DFT results

As measured, Tl6SI4 (P4/mnc) has a band gap of 2.04 eV (direct).
Q: What does r²SCAN+rVV10's gap plus its shift to 300 K, by r²SCAN's harmonic phonons, and in part a learned potential's expansion of a structure that it relaxed and DFT didn't give for tetragonal Tl₆SI₄ in P4/mnc (geometry: r2SCAN-rVV10)?
A: The calculated electronic band gap is 1.71 eV.

Experiment gives Bi2ZnB2O7 (phase not stated) a band gap of 3.03 eV.
Q: What does HSE06, corrected for spin-orbit coupling give for Bi2ZnB2O7 in Pba2?
A: The calculated electronic band gap is 3.47 eV.

In the lab, CuInS2 (I-42d) shows a band gap of 1.5 eV (tetragonal, direct).
Q: What does PBE+D3 give for roquesite (copper indium sulfide)?
A: The calculated electronic band gap is 0.00 eV.

Task: estimate the revPBE+D3 result for monoclinic potassium hydroxide in P2₁/c.
Answer: calculated electronic band gap 4.05 eV

As measured, HgIn2Se4 (I-4) has a band gap of 1.58 eV (experimental column of Table 2).
Task: estimate the HSE06 with spin-orbit coupling result for HgIn2Se4 in I-4 (on the r2SCAN+rVV10 structure).
Answer: calculated electronic band gap 1.30 eV

Q: What does r²SCANh give for SrZrO3 in Pnma?
A: The calculated electronic band gap is 5.16 eV.

Experiment gives SnO2 (P42/mnm) a band gap of 3.62 eV (300 K).
Task: estimate the QSGW result for tetragonal rutile stannic oxide (at the r²SCAN equilibrium geometry).
Answer: calculated electronic band gap 4.62 eV

Measurements on CsAu (Pm-3m) find an optical gap of 2.6 eV (CsCl type, 298 K).
Task: estimate the optB86b-vdW result for CsCl-type cesium auride.
Answer: calculated electronic band gap 1.02 eV

Task: estimate the PBE0 result for cotunnite-type calcium hydride in Pnma.
Answer: calculated electronic band gap 4.77 eV

Q: What does mTASK give for monoclinic Ba₂RbP₅O₁₅ in Pc (at the r²SCAN equilibrium geometry)?
A: The calculated electronic band gap is 8.79 eV.

In experiments on CdSiP2 (I-42d), the band gap is 2.2 eV (chalcopyrite, 298 K).
Q: What does HSEsol give for tetragonal cadmium silicon phosphide in I4̄2d?
A: The calculated electronic band gap is 1.90 eV.

In the lab, FeAgSe2 (I-42d) shows a band gap of 0.23 eV (chalcopyrite).
Q: What does B3LYP give for chalcopyrite FeAgSe₂ in I4̄2d (at the r²SCAN equilibrium geometry)?
A: The calculated electronic band gap is 1.84 eV.

As measured, CaZnOS (P63mc) has an optical gap of 4.5 eV (the peak of the host exciton's band, not its onset, at 10 K, by luminescence excitation spectroscopy, on a powder).
Q: What does CAM-B3LYP give for hexagonal calcium zinc oxysulfide in P6₃mc (at the r²SCAN equilibrium geometry)?
A: The calculated electronic band gap is 6.89 eV.

Q: What does HSE06 give for tetrahedrite Cu₁₂Sb₄S₁₃?
A: The calculated electronic band gap is 0.00 eV.

In experiments on Mg2SiO4 (Pnma), the band gap is 8.7 eV (forsterite, 300 K, normal-incidence specular reflectance).
Q: What does G0W0@HSE06 give for forsterite (magnesium orthosilicate) in Pnma (at the r²SCAN equilibrium geometry)?
A: The calculated electronic band gap is 8.81 eV.

Q: What does GLLB-SC give for monoclinic phosphorus pentaselenide in P2₁/c (geometry: r2SCAN-rVV10)?
A: The calculated electronic band gap is 2.13 eV.

Measurements on KClO3 (P21/m) find a band gap of 8.0 eV (reflection and photoemission yield spectra).
Q: What does PBE0 give for monoclinic chlorate of potash?
A: The calculated electronic band gap is 8.14 eV.

As measured, Bi2O3 (P21/c) has a band gap of 2.8 eV (approximate).
Task: estimate the BLYP result for bismite (bismuth(III) oxide).
Answer: calculated electronic band gap 2.44 eV

In the lab, CaSiN2 (Pbca) shows an optical gap of 4.5 eV (at an unstated temperature, by diffuse reflectance).
Q: What does HSEsol give for α-calcium silicon nitride?
A: The calculated electronic band gap is 4.78 eV.

As measured, CuGaTe2 (I-42d) has a band gap of 1.24 eV (chalcopyrite).
Q: What does LC-ωPBE give for chalcopyrite copper gallium telluride in I4̄2d (geometry: r2SCAN-rVV10)?
A: The calculated electronic band gap is 5.68 eV.

In the lab, ZnSb (Pbca) shows a band gap of 0.56 eV (298 K, from conductivity slope or optical absorption edge, not stated which).
Q: What does r2SCAN give for orthorhombic zinc monoantimonide?
A: The calculated electronic band gap is 0.35 eV.

Task: estimate the revTPSS result for orthorhombic Nb₂K₄S₁₁ in Pca2₁.
Answer: calculated electronic band gap 1.51 eV

In experiments on SbSI (Pnma), the band gap is 1.89 eV (paraelectric orthorhombic Pnma, single crystal, 300 K, optical absorption spectroscopy).
Q: What does DD-RSH-CAM with spin-orbit coupling give for paraelectric antimony sulfide iodide (geometry: r2SCAN-rVV10)?
A: The calculated electronic band gap is 2.16 eV.

As measured, Sb (amorphous) has a band gap of 0.1 eV.
Task: estimate the LDA result for rhombohedral Sb in R-3m.
Answer: calculated electronic band gap 0.00 eV